Computed values

| formula | symmetry | method | atomic volume [A^3/atom] | expt. |
|---|---|---|---|---|
| Th2Cu | I4/mcm | DFT (PBEsol) | 24.3 | volume 26.00 Å³/atom (diffraction) |
| Br2 C3 Ca3 | Cmcm, no. 63 | r2SCAN+rVV10 | 19.6 | - |
| O16 Sn7 W1 | R3̄, no. 148 | r2SCANh | 10.9 | - |
| SrNi2Cd | Pmma | DFT (r2SCAN) | 19.6 | - |